Simulation summary

| crystal | space group | system | measured | method | remark | cell volume per atom [A^3/atom] |
|---|---|---|---|---|---|---|
| rhombohedral B5PAs3Sb | #160 | (10-10) in-plane biaxial strain of +1% | - | PBEsol | - | 14 |
| rock-salt zinc polonide | - | - | ZnPo (F-43m): volume 31.39 Å³/atom (diffraction) | PBEsol | - | 25 |
| tetragonal iron(II) fluoride (FeF2) | #139 | - | FeF2 (P42/mnm): volume 12.16 Å³/atom (diffraction) | CHGNet 0.3.0 (machine-learned potential) | - | 11 |
| trigonal Ni2CoIn2 | #156 | - | - | PBEsol | - | 15 |
| cubic Ba2SrScO6 | #225 | - | - | PBEsol | - | 16 |
| triclinic C6Al2Cl10N2S4 | #2 | external pressure of 1.5 GPa | C6Al2Cl10N2S4 (P-1) at ambient pressure: volume 22.63 Å³/atom (293 K, diffraction) | r2SCAN+D4 | - | 20 |
| trigonal RbMgBiCl6 | #149 | external pressure of 3 GPa | - | HSE06 | - | 28 |
| hexagonal Mg2CoSn | #194 | - | - | SevenNet-l3i5 (machine-learned potential) | - | 18 |
| Ag2Li2MoO4 | C2/m | - | - | CHGNet 0.3.0 (machine-learned potential) | doubtful: it relaxed to a cell whose proportions differ from the given one's by over 8% | 14 |
| cubic lithium orthoantimonate (Li3SbO4) | #218 | - | Li3SbO4 (P2/c): volume 9.49 Å³/atom (293 K, diffraction) | PBEsol | - | 11 |
| Mg3Zn2Te5 | Cm | - | - | PET-OMat-S (machine-learned potential) | - | 33 |
| tetragonal Ti10Mn8FeCo | #139 | - | - | PBEsol | - | 13 |
| bismuth-I | - | uniaxial [11-20] strain of +1.5% | unstrained Bi (R-3m): volume 35.39 Å³/atom (diffraction) | LDA | - | 34 |
| KLiNb2O6 | R3 | - | - | LDA | - | 14 |
| MnFe3 | Pmma | +1.5% uniaxial strain along [100] | - | r²SCAN | - | 12 |
| rhombohedral TiSiC2 | #160 | - | - | r²SCAN | - | 12 |